DFT results

r²SCAN+rVV10 run on PbCrO4 [I4_1/amd] finished: ΔE_f = -1.8 eV/atom; vs experiment: PbCrO4 (P21/c): formation enthalpy = -930.9 kJ/mol (298.15 K)
Pollmann-Büttner model on r²SCAN+rVV10, with the ions' screening run on vacancy-ordered double perovskite Rb2SnBr6 finished: direct-exciton E_B with ionic screening included = 0.2091 eV, radius of the direct exciton with lattice screening = 7.4 angstrom
DFT (r2SCAN) run on Li2ZnTiO4 [I-4] finished: volumetric mass density = 3.55 g/cc, energy relative to competing phases = 38 meV atom⁻¹
r²SCAN+rVV10 run on Sb3AsO6 [P-1] finished: computed band gap = 3.4 eV
G0W0@r²SCAN run on Ca2Ti3O8 [C2/m], start: r²SCAN finished: G0W0-corrected r2SCAN minimum direct band gap = 5.03 eV, E_g,dir − E_g (G0W0 on r2SCAN) = 0.19 eV
DFT (r2SCAN) run on Li2As [Pnma] finished: volume per atom = 16 Å3/atom
DFT (r2SCAN) run on ZrH3 [Fm-3m] finished: total magnetic moment per atom = 0.0 Bohr magnetons per atom
r²SCAN, from the optical spectrum run on SrZnIn [P63/mmc] finished: Drude plasma frequency = 4.82 eV
DFT (r2SCAN) run on TlLuZrF10 [P21] finished: volume per atom = 17 Å3/atom
r²SCAN+rVV10 run on Be2GeSe4 [I-4] finished: Fröhlich electron–LO-phonon coupling constant α for the conduction band = 0.40, electron Fröhlich polaron binding energy E_pol = 18.0 meV, Fröhlich coupling constant for holes = 0.48, hole Fröhlich polaron binding energy E_pol = 21.5 meV, mean longitudinal optical phonon energy ħω_LO = 44 meV, total (electronic + ionic) dielectric constant used for polaron modeling = 9.3
DFT (r2SCAN) run on KV3O6(SeO3)(TeO3) [P6_3] (remark: without LO-TO splitting) finished: ω_max(Γ) = 970 cm^-1
DFT (r2SCAN) run on KCu7Se8 [I-4m2] finished: volume per atom = 21 Å3/atom
DFT (r2SCAN) run on CsLiSO3·2H2O [Cm] finished: computed band gap = 5.0 eV
r²SCAN, of the electrons alone, at long wavelengths run on LiPbSCl [P4/mmm] finished: index of refraction = 2.843, birefringence = 0.861
DFT (r2SCAN) run on Ca3Sc2Ti3O12 [P1] finished: ΔE_f = -3.5 eV/atom
DFT (r2SCAN) run on PtHg4 [Im-3m] finished: ΔE_f = -0.2 eV/atom; vs experiment: formation enthalpy = -82 kJ/mol (quoted)
r²SCAN+rVV10 with independent particles and HSE06's gap, at long wavelengths run on Na2ZnS2 [Ibam] finished: IPA birefringence Δn(0) in the static limit = 0.087, static refractive index in the independent-particle approximation = 2.04
a learned potential, at 300 K with vibrations, on a structure that the potential relaxed and DFT didn't run on Gd2Ni3B6 [Cmmm] finished: volume at 300 K from a machine-learned potential including vibrational effects = 10.76 Å3/atom
a learned potential, at 300 K with vibrations, on a structure that the potential relaxed and DFT didn't run on Li2Tm2Ag4Zn [C2/m] finished: volume at 300 K from a machine-learned potential including vibrational effects = 18.73 Å3/atom
DFT (r2SCAN) run on RhPdBe2 [Cmmm] finished: total magnetic moment per atom = 0.0 Bohr magnetons per atom
DFT (r2SCAN) run on La2AcNpO8 [P21/m] finished: computed minimum direct energy gap = 1.02 eV
DFT (r2SCAN) run on SrPdH [P4/mmm] finished: ρ_ph(300 K) along the best-conducting direction (r2SCAN) = 8.16 μΩ-cm, r2SCAN electrical resistivity anisotropy ratio (max/min) = 1.64, electrical resistivity due to phonon scattering at 77 K, calculated with Ziman's formula and the r2SCAN functional = 1.46 μΩ-cm, relative temperature coefficient of the electron-phonon resistivity, d(ln ρ)/dT, at 300 K = 0.54 % per K, τ_Drude (300 K, r2SCAN) = 14.2 fs, r2SCAN plasma frequency = 5.59 eV
DFT (r2SCAN) run on γ-Si3N4 [Fd-3m] finished: position of the strongest infrared absorption line in the range 770 to 1250 cm⁻¹ = 812 cm^-1, relative contribution of the most intense infrared peak in the range 770–1250 cm⁻¹ to the total intensity of the whole spectrum = 26 %, maximum IR mode intensity (770–1250 cm⁻¹) = 2754 km/mol per formula unit, volume-normalized sum of IR mode intensities from 770 to 1250 cm⁻¹ = 47.70 km/mol per Å³
r²SCAN+rVV10 run on CsRb2Au3As2 [R-3m] finished: ΔE_f = -0.6 eV/atom
r²SCAN, of the electrons alone, at long wavelengths run on KReO4 [C2/m] finished: index of refraction = 1.615, birefringence = 0.025; vs experiment: KReO4 (phase not stated): refractive index = 1.643 (at 589 nm, tetragonal)
isotropic Eliashberg theory in PBEsol run on Rb4BaSrAg2 [R3m] finished: superconducting critical temperature T_c from the isotropic Eliashberg equations = 0.0 K
DFT (PBEsol) run on skutterudite RhP3 finished: mean linear thermal expansion coefficient at 300 K (full QHA, PBEsol) = 5.0 10⁻⁶/K, degree of compensation of positive thermal expansion by NTE modes at T = 300 K, calculated with PBEsol = 0.0 %
DFT (r2SCAN) run on SrCaTi2O6 [Ama2] finished: ΔE_f = -3.4 eV/atom
Boltzmann equation in PET-MAD (on a structure that the potential relaxed and DFT didn't) run on BeSiS3 [C222], temperature: 300 finished: κ-weighted median phonon MFP (MLIP, BTE, 300 K) = 97.2 nm
DFT (r2SCAN) run on MgAu3 [P6_3/mmc] finished: volume per atom = 17 Å3/atom; vs experiment: MgAu3 (Cmcm): volume = 16.92 Å³/atom (diffraction)
r²SCAN+rVV10 run on Sr3GeO [Pnma] finished: static dielectric constant = 26
DFT (r2SCAN) run on MgPdAl [Cmcm] finished: smallest principal value of the phonon-limited resistivity tensor at 300 K = 8.19 μΩ-cm, ratio of the largest to the smallest principal resistivity = 1.96, electrical resistivity due to phonon scattering at 77 K, calculated with Ziman's formula and the r2SCAN functional = 1.77 μΩ-cm, temperature coefficient of the phonon-limited resistivity at 300 K in r2SCAN = 0.36 % per K, τ_Drude (300 K, r2SCAN) = 11.2 fs, r2SCAN plasma frequency = 6.36 eV